Calculated properties

When cubic La3SnO in Pm-3m is calculated with AM05, the ΔHf is -1.58 eV atom⁻¹. When rhombohedral ordered Sc0.2In0.6Al0.2N in R3m (under uniaxial strain of +2% in the [1-100] direction) is calculated with DFT (PBEsol), the atomic volume is 14.3 A^3/atom. When trigonal ordered SnHg0.5Zn1.5Te3 in P3m1 is calculated with MS0 (remark: doubtful: it includes the strain energy of another functional's geometry), the ΔHf is -0.23 eV atom⁻¹. We ran DFT (PBEsol) on tetragonal Pb2Fe2OS2F2 in I4/mmm (under an applied pressure of 6 GPa) (remark: doubtful: two programs disagree under PBEsol) and found that its spin polarisation in the vicinity of the Fermi level is -2.33 % and its largest atomic spin magnetic moment is 2.431 Bohr magnetons. We ran rev-vdW-DF2 on hexagonal LaIrZn in P-6m2 (under uniaxial strain of +1.6% in the [1-100] direction) and found that its atomic volume is 22.2 A^3/atom. When Sc2Se3 in R-3 is calculated with r2SCAN meta-GGA, the atomic volume is 24.7 A^3/atom. When orthorhombic SrCu2SiTe4 in I222 is calculated with optB88-vdW, the lowest optical phonon frequency at Γ (imaginary shown as negative) is -40.72 1/cm. When trigonal ordered InAs0.25Sb0.75 in P3m1 is calculated with mBEEF, the average DOS within approximately ±0.2 eV of the Fermi level is 0.031 states/eV per atom. When monoclinic Zr2CrMnFe2 in C2/m is calculated with r2SCAN meta-GGA (remark: doubtful), the mean bond length at the Mn site for 12-fold coordination is 2.765 angstrom and the mean bond length at the Fe site for 12-fold coordination is 2.764 angstrom. When rhombohedral Ge7STe6 in R-3m is calculated with optB88-vdW (remark: doubtful: the gap is so narrow that the bands may be inverted), the electron band mass is 0.03 m_e. When CoIrPt4 in C2/m is calculated with HISS, the average DOS within approximately ±0.4 eV of the Fermi level is 0.425 states/eV per atom, the spin polarisation in the vicinity of the Fermi level is 1.41 % and the largest atomic spin magnetic moment is 2.538 Bohr magnetons. We ran HSE06 hybrid DFT on L12 TiIr3 (under an applied pressure of 2 GPa) and found that its lowest optical phonon frequency at Γ (imaginary shown as negative) is 137.4 1/cm. We ran DFT (PBEsol) on tetragonal ordered Zr2Si0.25Ge0.75 in P422 and found that its average DOS within approximately ±0.4 eV of the Fermi level is 0.570 states/eV per atom, its VRH shear modulus G is 88.57 GPa, its E_VRH is 216.7 GPa, its largest normal-mode wavenumber at the simulation cell's Brillouin-zone center is 322.4 1/cm, its alloy formation enthalpy from the I4/mcm parent compounds Zr2Si and Zr2Ge is 1.049 meV/atom and its Poisson's ratio from the Hill-averaged bulk and shear moduli is 0.223. We ran r2SCAN meta-GGA on rhombohedral LiAg in R-3m and found that its atomic volume is 16.3 A^3/atom. When LiAg (Pm-3m) is measured, the volume is 15.90 Å³/atom (diffraction). When rhombohedral Ti2ZnGa3 in R-3m is calculated with HSE06 hybrid DFT, the average DOS within approximately ±0.2 eV of the Fermi level is 0.429 states/eV per atom. We ran DD-RSH-CAM on trigonal HfMo2O8 in P-3m1 ((0001) plane strained biaxially by -2.4%) and found that its theoretical minimum direct energy gap is 6.597 eV. When SiTe2F5 in C2/m is calculated with HSE06+D3(BJ), the theoretical electronic band gap is 0.00 eV. We ran LMBJ on LiAlSe2 in P-4m2 and found that its electron band mass is 0.29 m_e. When tetragonal Sc2ZnAl in P4/mmm is calculated with PET-OMAD-S (machine-learned potential), the lowest optical phonon frequency at Γ (imaginary shown as negative) is 159.9 1/cm. We ran HSE06 hybrid DFT on CsZn4P2As in P4/mmm and found that its theoretical electronic band gap is 0.87 eV. When BSe in R-3m (+2% biaxial strain in the (0001) plane) is calculated with DFT-LDA, the theoretical minimum direct energy gap is 2.599 eV. When trigonal ordered MoS1.5Se0.5 in P3m1 is calculated with RPA@r²SCAN (remark: doubtful: it includes the strain energy of another functional's geometry), the ΔHf is -0.96 eV atom⁻¹. We ran DFT (PBEsol) on cubic MgNiSb in F-43m (lattice parameters set to InNiSb values) and found that its magnetic moment per atom is 0.00 μ_B/atom. When Cs2PtH6 in Fm-3m is calculated with DFT (PBEsol), the VRH shear modulus G is 5.58 GPa, the E_VRH is 14.83 GPa, the C11 is 21.77 GPa, the C12 is 10.66 GPa and the C44 is 5.60 GPa.